DFT results

Calculations on AgAlSiSe₄ [I-4] with r2SCAN+rVV10 yield a bulk modulus of 39 GPa. Calculations on Ca₃Zn₄Ge₄ [Immm] with r²SCAN yield a ratio of the second-greatest to the greatest of the three principal plasma energies of 0.60, a share of sunlight that a flat surface absorbs of 48 %, a transmittance of daylight through a film 10 nm thick of 14 %, a plasmonic quality −ε1/ε2 at 633 nm of 0.00, a reflectance at 633 nm of 53 % and a contrast of the reflectance between polarisations at 633 nm of 13 points. With HSE, we obtain for CaMn₂O₄ [Pbcm] (remark: with a line 98% as strong at 562 cm⁻¹) a frequency of the strongest infrared line in HSE06 of 465 cm⁻¹. Calculations on a (001) slab of BaMg₅Au₃ [Cmcm] with r²SCAN yield a surface energy of 0.78 J/m2. With r²SCAN, we obtain for a (001) slab of SrIrIn₅ [P4/mmm] a surface energy of 0.68 J/m2. Calculations on Pb2CrO5 [C2/m] with r²SCAN yield an energy of formation of -1.67 eV/atom. In experiments on it, the formation enthalpy is -1172 kJ/mol (298.15 K, acid solution calorimetry). With r²SCAN, we obtain for BaC2 [C2/c] a net moment of 0.00 μB/atom. With r²SCAN, we obtain for a (110) slab of palladium monoselenide (PdSe) [P4₂/m] a work function of 5.47 eV. With r²SCAN, we obtain for RbInMo2O8 [P-3m1] a bulk modulus of 32 GPa. With Boltzmann equation in r2SCAN, we obtain for corundum-type gallium sesquioxide a share of the lattice thermal conductivity that is tunnelling between modes at 300 K by the Boltzmann equation in r2SCAN of 4.00 %, a ratio of the lattice thermal conductivity in r2SCAN at 300 K in the best direction to that in the worst of 1.2, a lattice thermal conductivity in r2SCAN at 300 K in the worst direction of 14.2 W/(m K), a mean width of the phonons, as a share of their frequency, in r2SCAN at 300 K of 2.0 % and a mean lattice thermal conductivity at 300 K by the Boltzmann equation in r2SCAN of 15.12 W/(m K). In experiments on Ga2O3 (β, C2/m), the thermal conductivity is 21 W/(m K). Calculations on orthorhombic silicon monophosphide [Cmc2₁] with r2SCAN+rVV10 yield a shear modulus of 25 GPa and a Young's modulus of 61 GPa. With r²SCAN, we obtain for Cu2MnAl Heusler alloy [Fm-3m] a density of 6.74 g/cm³, an energy above competing phases of -5 meV/atom, a cohesive energy of 3.88 eV/atom and a states at Fermi level of 0.30 per eV per atom. In the lab, it shows a density of 6.55 g/cm³ (bcc, 298 K). With HSE, we obtain for Bi₃NbO₈ [Pc] a calculated band gap of 2.27 eV. Calculations on the (111) surface of Mn2Co [Cmcm] with r²SCAN yield a surface energy of 2.30 J/m2. Calculations on monoclinic zinc molybdenum oxide with DD-r2SCANH with spin-orbit coupling yield a calculated band gap of 3.96 eV. Experiment gives ZnMoO4 (P2/c) a band gap of 3.22 eV (wolframite). Calculations on MgMnF6 [R-3] with r2SCAN+U yield an energy of formation of -3.05 eV/atom.